Q: What does r²SCAN+rVV10 give for C₂₈H₂₂Cl₂N₂ in P1̄?
A: The ΔH_f is -0.04 eV/atom.

Q: What does r2SCAN give for LaScSi₄ in Pbam?
A: The La 5d electron count per atom (filled states) is 2.2, the occupied La 5d band center relative to the Fermi level is -2.67 eV, the La 4f electron count per atom (filled states) is 0.2, the occupied La 4f band center relative to the Fermi level is -1.31 eV, the Sc 3d electron count per atom (filled states) is 2.1 and the occupied Sc 3d band center relative to the Fermi level is -2.13 eV.

Q: What does r2SCAN give for Li2PbHfF8 in I-4?
A: The electron effective mass in the ab plane is 2.8 m_0 and the electron effective mass along the c axis is 6.2 m_0.

Q: What does r²SCAN+U give for FeSbO₄ in Cmmm?
A: The O 2p electron count per atom (filled states) is 5.1 and the centre of gravity of the occupied O 2p states with respect to the top of the valence band is -2.77 eV.

Task: estimate the r2SCAN result for Ba₃In in P6₃/mmc.
Answer: imaginary part of the dielectric constant due to interband transitions at 3 eV 9.5 and imaginary part of the dielectric constant due to interband transitions at 5 eV 2.9

Q: What does r2SCAN give for SrNi4Ga8 in I4/mmm?
A: The real part of the relative permittivity at 633 nm is -0.48 and the absorptive part ε_2 of the complex permittivity for 633 nm light is 18.

Q: What does r2SCAN give for MnRhP in P6̄2m?
A: The maximum spin moment within an atomic sphere is 3.66 μB.

Q: What does r2SCAN give for Mg3WIr4 in P4/mmm?
A: The plasma frequency ω_p is 2.56 eV, the RMS Fermi velocity is 4.78 ×10⁵ m/s, the ρλ is 43.1 ×10⁻¹⁶ Ω m², the ħω_p,min is 2.53 eV, the largest principal plasma frequency is 2.60 eV and the resistivity × MFP along the best axis is 40.7 ×10⁻¹⁶ Ω m².

Q: What does r²SCAN+U give for CaAgNiF₆ in C2/c?
A: The elastic constant C11 is 122 GPa, the elastic constant C12 is 73.3 GPa, the elastic constant C13 is 59.0 GPa, the elastic constant C22 is 114 GPa, the elastic constant C23 is 54.2 GPa and the elastic constant C33 is 61.8 GPa.

Task: estimate the r2SCAN result for Sr3InAlSi2 in Imm2.
Answer: ρλ along the worst axis 384 ×10⁻¹⁶ Ω m²

Q: What does r2SCAN give for K₄CaSi₃O₉ in Ama2?
A: The Si–O nearest-neighbor distance is 1.60 Å, the Ca–O nearest-neighbor distance is 2.28 Å and the K–O nearest-neighbor distance is 2.52 Å.

Task: estimate the r2SCAN result for V₄CrRu₃ in Pmmm.
Answer: imaginary part of the dielectric constant due to interband transitions at 0.5 eV 62, imaginary part of the dielectric constant due to interband transitions at 0.75 eV 41, imaginary part of the dielectric constant due to interband transitions at 1 eV 30, imaginary part of the dielectric constant due to interband transitions at 1.25 eV 30, imaginary part of the dielectric constant due to interband transitions at 1.5 eV 29 and imaginary part of the dielectric constant due to interband transitions at 2 eV 37

Q: What does r2SCAN give for Mg(OH)F in P2₁2₁2₁?
A: The m_e* (DOS) is 0.48 m_0, the effective density of states for electrons at T = 300 K is 8.2e+18 cm^-3, the CB1–CB2 separation is 3.83 eV, the effective hole mass is 5.0 m_0, the density-of-states mass m_d* for holes is 8.4 m_0 and the VB effective density of states at 300 K is 6.1e+20 cm^-3.

Task: estimate the r²SCAN shifted to the HSE06 gap result for Li₅La₅Si₄N₁₂ in P4̄b2.
Answer: ordinary refractive index at 589 nm 2.41 and index of refraction for c-polarized light (589 nm) 2.38

Q: What does r2SCAN give for SrAg₂F₄ in C2/m?
A: The shear modulus of elasticity is 5.7 GPa, the modulus of elasticity in tension is 15.7 GPa, the Poisson coefficient is 0.37, the ρ_calc is 4.98 g/cm³, the hydrostatic bulk modulus is 12.6 GPa and the universal elastic anisotropy index is 7.7.

Task: estimate the r2SCAN result for Cu5Ge2S7 in C2.
Answer: mean net atomic charge of Cu from Bader analysis 0.58 e, mean net atomic charge of Ge from Bader analysis 1.32 e and mean net atomic charge of S from Bader analysis -0.79 e

Q: What does r²SCAN+rVV10 give for C₁₀H₈N₂S₂ in C222₁?
A: The mean net atomic charge of C from Bader analysis is 0.18 e, the mean net atomic charge of H from Bader analysis is 0.08 e, the mean net atomic charge of N from Bader analysis is -1.29 e and the mean net atomic charge of S from Bader analysis is 0.07 e.

Q: What does r2SCAN give for La₂Cu₂P₃ in C2/m?
A: The Bader volume averaged over La sites is 21.3 Å^3, the Bader volume averaged over Cu sites is 13.9 Å^3 and the Bader volume averaged over P sites is 24.0 Å^3.

Task: estimate the r2SCAN result for ordered In₀.₅Ga₀.₅AlO₃ in C2/c.
Answer: Ga 4p electron count per atom (filled states) 0.7, centre of gravity of the occupied Ga 4p states with respect to the top of the valence band -3.68 eV, Al 3p electron count per atom (filled states) 0.7, centre of gravity of the occupied Al 3p states with respect to the top of the valence band -3.61 eV, O 2p electron count per atom (filled states) 5.1 and centre of gravity of the occupied O 2p states with respect to the top of the valence band -2.65 eV

Experiment gives K2MoS4 (Pnma) a volume of 27.52 Å³/atom (153 K, diffraction).
Q: What does r²SCAN+rVV10 give for K₂MoS₄ in Pnma?
A: The average volume per atom is 27.3 Å^3/atom.

Task: estimate the r²SCAN+rVV10 result for Sr₂EuSe₃ in P3̄m1.
Answer: Sr 4d partial density of states at the Fermi level per eV per Sr atom 0.004, Eu 5d partial density of states at the Fermi level per eV per Eu atom 0.007, Eu 4f partial density of states at the Fermi level per eV per Eu atom 0.66 and Se 4p partial density of states at the Fermi level per eV per Se atom 0.004

Q: What does r2SCAN give for La4N2S in C2/m?
A: The La–N nearest-neighbor distance is 2.55 Å and the La–S nearest-neighbor distance is 2.96 Å.

Q: What does r²SCAN+U shifted to the HSE06 gap give for GdCrRuO₆ in Cc?
A: The n (λ = 589 nm, E at 10° to c) is 2.54, the b-axis refractive index at 589 nm is 2.92 and the refractive index at 589 nm for light polarized at 11° to a is 3.10.

Q: What does r²SCAN+rVV10 give for AgCuHgGeSe₄ in I4̄?
A: The elastic constant C11 is 78.3 GPa, the elastic constant C12 is 55.6 GPa, the elastic constant C13 is 53.2 GPa, the elastic constant C33 is 68.2 GPa, the elastic constant C44 is 23.7 GPa and the elastic constant C66 is 25.7 GPa.